Simulation summary

With RPBE, we obtain for NiCoSi2 (No. 31) a N(E) within ~0.2 eV of E_F of 0.345 states/eV per atom.

Calculations on CdPbSSe (11-20) (No. 160) (6.3 Å film) with BLYP yield an IP of 5.05 eV.

With r²SCAN, we obtain for the (001) surface of Ni3Sn4 (C2/m) (10.0 Å film) a WF of 4.36 eV.

Calculations on GaAlCl6 (No. 5) with PET-OMat-S+D3(BJ) (machine-learned potential) yield an isotropic shear modulus μ (Hill approximation) of 11.15 GPa, a VRH Young's modulus of 28.24 GPa, a highest zone-center phonon frequency of the computed cell of 388.7 cm-1, a formation energy referenced to the C2/m phases of AlCl3 and GaCl3 of 0.898 meV/atom and a ν_VRH of 0.267.

With PBE+D3, we obtain for InGa3As3Sb (Cm) (remark: doubtful: it includes the strain energy of another functional's geometry) a formation energy of -0.25 eV atom⁻¹.

With PET-OMAD-S (machine-learned potential), we obtain for the (010) surface of W5Mo (Cmmm) (6.8 Å film) a specific surface energy of 3.46 J/m².

Calculations on VNaO2 (No. 12) (under +1.5% of biaxial strain in the (001) plane ({0001} on the underlying hexagonal axes)) with GGA-PBEsol (remark: not the ground state) yield a lattice constant a of 5.185 Å, a lattice parameter b of 3.006 Å and a lattice constant c of 5.626 Å. Experiment gives VNaO2 (C2/m) a = 5.222, b = 2.975, c = 5.649 Å (powder, 20 K, diffraction, on the paper's own axes).

With GGA-PBEsol, we obtain for NbNO (C2/m) an atomic volume of 13.4 Å^3/atom. As measured, NbNO (P21/c) has a volume of 10.65 Å³/atom (diffraction).

With HSE, we obtain for Cu2LiF5 (001) (No. 63) (4.9 Å film) a magnetic moment of 0.25 Bohr magnetons per atom.

With MACE-MPA-0 (machine-learned potential), we obtain for half-Heusler BiPtLu (No. 216) an atomic volume of 24.4 Å^3/atom.

With r²SCAN, we obtain for Cd2SSe (100) (No. 129) (8.0 Å film) an avg. NN distance r_NN of 2.575 Å, a slab thickness between the outermost nuclei of 9.568 Å and a minimum atomic pair distance r_min of 2.487 Å.

With GGA-PBEsol, we obtain for a neutral missing zinc atom in ZnTiTe4 (No. 10) (24-atom cell, from the pure elements) an E_form of 0.85 eV.

With rSCAN, we obtain for SnGe3 (P63mc) a N(E) within ~0.4 eV of E_F of 0.060 states/eV per atom.

Calculations on Sn6Ge3Pb2Si (No. 5) with GGA-PBE yield a Si–neighbour distance averaged over the 4 closest atoms of 2.655 Å and a Pb–neighbour distance averaged over the 4 closest atoms of 2.908 Å.

With GGA-PBE, we obtain for rutile molybdenum dioxide (001) (4.8 Å film) a slab thickness between the outermost nuclei of 2.774 Å.

Calculations on CsK3Na4Se4 (P-43m) with PET-OMAD-S (machine-learned potential) yield a highest zone-center phonon frequency of the computed cell of 167.1 cm-1.

With PET-OMAD-S (machine-learned potential), we obtain for a neutral Pb-on-Mg antisite in MgPb2SSe2 (P-3m1) (24-atom cell, from the pure elements) an E_form of 1.71 eV.

With LDA, we obtain for a neutral missing silicon atom in willemite-II silicon nitride (28-atom cell, N-rich) (remark: doubtful: it includes the strain energy of another functional's geometry) an E_form of 7.55 eV.

With rSCAN, we obtain for a thin (0001)-oriented layer of SiO2 (silica) (about 7 Å thick, with Se for the outermost O) a computed E_gap of 2.80 eV.

Calculations on a sheet of YInSSe2 (R3m) (1 layer) with LDA yield a computed smallest valence-to-conduction band gap at the same k-point of 1.884 eV.

With LDA, we obtain for Sn2GeC3Si4 (No. 8) an atomic volume of 15.9 Å^3/atom.

With GGA-PBEsol, we obtain for AlGaInP3 (No. 20) a computed E_gap of 1.45 eV.

Calculations on a two-dimensional (2D) nanosheet of WSSe (No. 160) (5 layers) with r2SCAN+rVV10 (remark: doubtful) yield a WF of 5.75 eV.

With LDA, we obtain for a two-dimensional (2D) nanosheet of MoW2S5Se (No. 8) (1 layer) a directionally averaged hole effective mass (harmonic mean) of 0.654 m_0.

Calculations on KAlF4 (P4/mbm) with rSCAN (remark: doubtful: it includes the strain energy of another functional's geometry) yield a formation energy of -3.64 eV atom⁻¹.

With LDA, we obtain for a neutral missing iodine atom in TlCsClI (No. 99) (32-atom cell) (remark: doubtful) a M_tot per cell of 0.473 μ_B and a max. atomic spin moment m_s of 0.082 μ_B.

Calculations on a (100) film of Mo2SiGe (about 10 Å thick) with GGA-PBEsol yield a computed E_gap of 0.00 eV.

Calculations on Zn2Cd2TeSe3 (No. 160) with GGA-PBEsol (remark: doubtful: the cell and its end members may not have kept one structure) yield a formation energy referenced to the R3m phases of CdZnSe2 and CdZnTe2 of 0.566 meV/atom.

With PET-OMAD-S+D3(BJ) (machine-learned potential), we obtain for Hf2ZrSSe5 (Cm) a lowest optical-branch frequency at the BZ center (negative for an imaginary mode) of 56.98 cm-1.

With GGA-PBEsol, we obtain for a tungsten atom occupying a molybdenum lattice site in MoTiCN (No. 156) (1 in 9) a substitution energy E_sub of 0.12 eV.

With GGA-PBEsol, we obtain for Ni6AlBi (Pmm2) a lattice constant a of 4.156 Å, a lattice parameter b of 5.262 Å, a lattice constant c of 4.448 Å, a D_calc of 10.04 g cm⁻³, an avg. NN distance r_NN of 2.498 Å and a Bi–neighbour distance averaged over the 12 closest atoms of 2.629 Å.

Calculations on antifluorite sodium oxide (111) (19.2 Å film) with GGA-PBEsol yield a specific surface energy of 0.37 J/m².